LDA gives ordered PbS₀.₅Se₀.₅ (Amm2) (remark: doubtful: it includes the strain energy of another functional's geometry) a ΔHf of -0.5 eV atom⁻¹. revPBE predicts that a sheet of BiSbTe3 has a calculated smallest valence-to-conduction band gap at the same k-point of 1.073 eV. PBEsol+D3(BJ) predicts that Ga₂AlN₃ (P6₃mc) has a mean atomic volume of 11 Å^3/atom. PBEsol gives zinc-blende Si₀.₅Ge₀.₅ (F-43m) a bulk modulus of 83 GPa. Experiment gives MoS1.5Se0.5 (alloy, P63/mmc) an optical gap of 1.79 eV (1 layer, photoluminescence). r²SCAN+rVV10 predicts that ordered MoS₁.₅Se₀.₅ (P3m1) (+1% uniaxial deformation along [11-20]) has a calculated band-gap energy of 0.8 eV. GLLB-SC predicts that SrZrO3 (Cm) (on the lattice of CaZrO3) has a harmonic average of the effective mass of holes over crystal directions of 4.074 m₀. Experiment gives SnO2 (P42/mnm) a formation enthalpy of -577.6 kJ/mol, or -1.995 eV/atom (298 K). LDA predicts that SnO₂ (C2/c) (remark: doubtful: it relaxed to a cell whose proportions differ from the given one's by over 8%) has a ΔHf of -1.6 eV atom⁻¹. PBE+U gives Gd12Ni6In (Im-3) a largest single-site spin moment (m_max) of 6.980 Bohr magnetons. PBE predicts that Rb3Cl2Br (P-6m2) has a bulk modulus of 13 GPa. PET-OMat-S (machine-learned potential) gives TaTiWC₃ (I4mm) a Voigt–Reuss–Hill shear modulus of 176.1 GPa, a VRH Young's modulus of 445.8 GPa, an elastic modulus C11 of 552.2 GPa, an elastic modulus C12 of 236.8 GPa, an elastic modulus C13 of 170.4 GPa and an elastic modulus C33 of 595.5 GPa. r2SCAN gives Cd₂ZnTe₃ (I-4m2) a bulk modulus of 43 GPa. MS2 gives Ta₃SiC₄ (P-43m) an average DOS within approximately ±0.2 eV of the Fermi level of 0.516 states/eV per atom. Experimentally, unstrained Na0.5Bi0.5TiO3 (alloy, rhombohedral perovskite, R3c) has a density of 6.01 g/cm³ (ceramic, X-ray density, powder XRD Rietveld). r2SCAN gives NaBiTi₂O₆ (C2/m) ((100) biaxial strain, ε = -1%) an a-axis lattice constant of 10.87 Å, a cell length b of 5.370 Å, a c lattice constant of 5.568 Å, a ρ_calc of 4.656 g/cc, a mean distance to the closest neighbouring atom of 1.935 Å and a minimum first-shell distance around Bi of 2.300 Å. As measured, CdTe (wurtzite, P63mc) has a band gap of 1.53 eV (nanostructure, micro-photoluminescence). HSE06 predicts that wurtzite CdTe (P6₃mc) has a calculated smallest valence-to-conduction band gap at the same k-point of 1.355 eV. PET-OMAD-S (machine-learned potential) predicts that GaIn2BN4 (Cm) (at 6 GPa) has a mean atomic volume of 12 Å^3/atom. PBE predicts that ordered Cd₀.₅Zn₀.₅S (P3m1) (-1.2% uniaxial deformation along [0001]) has a calculated smallest valence-to-conduction band gap at the same k-point of 1.369 eV.